Simulation summary

[r²SCAN linear response, mean field] Tl2NiPdF6 (space group P4/mmm, no. 123), transition: Néel: mean-field Néel temperature T_N from linear-response theory = 823 K
[DFT (PBE)] Li3TlI4 (space group Pmn21, no. 31): E_f = -1.07 eV/atom
[r²SCAN+U] Li8Mn2Pt3RuO16 (space group P1, no. 1): atomic volume = 9.9 Å3/atom
[DFT (PBEsol)] Li5Cu9S9 (space group R3m, no. 160): calculated E_gap = 0.00 eV
[r²SCAN+rVV10] MnI2 (space group P42/nmc, no. 137): calculated smallest direct band-gap energy Eg,dir = 2.82 eV; vs experiment: MnI2 (P-3m1): band gap 4.4 eV (film, 1 layer, scanning tunnelling microscopy and spectroscopy)
[DFT (PBE)] Cs3PdAu (space group Pnma, no. 62): mass per unit volume = 4.33 g cm⁻³, decomposition energy ΔEd (compound minus competing phases) = 53 meV/atom, crystal binding energy relative to isolated atoms = 1.86 eV/atom
[HSEsol] Li5GaSe4 (space group Pm): calculated smallest direct band-gap energy Eg,dir = 2.21 eV, mass per unit volume = 3.67 g cm⁻³, decomposition energy ΔEd (compound minus competing phases) = 39 meV/atom; vs experiment: Li5GaSe4 (monoclinic Li5GaS4-type, P21/m): band gap 3.2 eV (powder, diffuse reflectance spectroscopy)
[DFT (PBE)] Ta2Cr3Al15 (space group Fmmm, no. 69): compression modulus = 116 GPa
[HSEsol] NbS2I2 (space group C2/m, no. 12): E_f = -0.82 eV/atom
[DFT (r2SCAN)] CaBe2As2 (space group P-3m1): calculated E_gap = 0.97 eV
[DFT (r2SCAN)] KB2PO6 (space group P21, no. 4): magnetic moment per atom = 0.00 μ_B/atom
[r²SCAN+U] NaMg3CrO5 (space group C2/m, no. 12): magnetic moment per atom = 0.00 μ_B/atom
[DFT (r2SCAN)] BaMgSi (space group P-62m): magnetic moment per atom = 0.00 μ_B/atom
[r²SCAN+rVV10] K2CdSiS4 (space group C2, no. 5): magnetic moment per atom = 0.00 μ_B/atom
[hybrid DFT (HSE06)] SrPb2F6 (space group P-62m, no. 189): atomic volume = 15.4 Å3/atom
[DFT (r2SCAN)] RhAl2 (space group Fm-3m, no. 225): atomic volume = 16.5 Å3/atom
[DFT (r2SCAN)] FeHfF6 (space group P-1, no. 2): E_f = -3.42 eV/atom
[r²SCAN+U] NaMn3O4 (space group I-4, no. 82): mass per unit volume = 4.19 g cm⁻³, decomposition energy ΔEd (compound minus competing phases) = 135 meV/atom
[r²SCAN+D4] C3NI (space group P21/m, no. 11): calculated E_gap = 3.38 eV
[DFT (r2SCAN)] Lu3CdN (space group Pm-3m, no. 221): mass per unit volume = 10.62 g cm⁻³, crystal binding energy relative to isolated atoms = 4.77 eV/atom, density of states at the Fermi level = 0.14 per eV per atom
[DFT (r2SCAN)] CeCo2P2 (space group P4/nmm, no. 129): mass per unit volume = 7.48 g cm⁻³, crystal binding energy relative to isolated atoms = 5.07 eV/atom, density of states at the Fermi level = 0.388 per eV per atom
[hybrid DFT (HSE06)] Hf4Nb2O13 (space group Ima2, no. 46): atomic volume = 10.5 Å3/atom
[DFT (r2SCAN)] FeP2O7 (space group P21, no. 4): magnetic moment per atom = 0.40 μ_B/atom
[hybrid DFT (HSE06)] W2Te3Se (space group P-1, no. 2): calculated E_gap = 0.00 eV
[r²SCAN+rVV10] ZrGeTe4 (space group Cmc21, no. 36): calculated smallest direct band-gap energy Eg,dir = 0.55 eV
[DFT (PBE)] V3CoB2 (space group Amm2, no. 38): mass per unit volume = 6.41 g cm⁻³, decomposition energy ΔEd (compound minus competing phases) = 45 meV/atom, crystal binding energy relative to isolated atoms = 6.20 eV/atom, density of states at the Fermi level = 0.56 per eV per atom
[DFT (PBE)] Cs4ZrSe4 (space group I-42m, no. 121): magnetic moment per atom = 0.00 μ_B/atom
[DFT (r2SCAN)] Pd6In5 (space group P3m1, no. 156): mass per unit volume = 10.08 g cm⁻³, decomposition energy ΔEd (compound minus competing phases) = 43 meV/atom, crystal binding energy relative to isolated atoms = 3.86 eV/atom, density of states at the Fermi level = 0.40 per eV per atom
[PBEsol+U+V (U and V by linear response)] MnMo2O4 (space group R-3m, no. 166), element: Mo: maximum local magnetic moment (PBEsol+U+V) = 4.08 Bohr magnetons
[r²SCAN+U] Li4V3O8 (space group P1, no. 1): mass per unit volume = 3.77 g cm⁻³, decomposition energy ΔEd (compound minus competing phases) = 73 meV/atom
[DFT (r2SCAN)] W3FeB3 (space group Cmcm, no. 63), nonmagnetic calculation: mass per unit volume = 14.82 g cm⁻³, crystal binding energy relative to isolated atoms = 7.09 eV/atom, density of states at the Fermi level = 0.56 per eV per atom
[DFT (r2SCAN)] BaPtF6 (space group R-3): mass per unit volume = 6.52 g cm⁻³, decomposition energy ΔEd (compound minus competing phases) = -207 meV/atom, crystal binding energy relative to isolated atoms = 4.30 eV/atom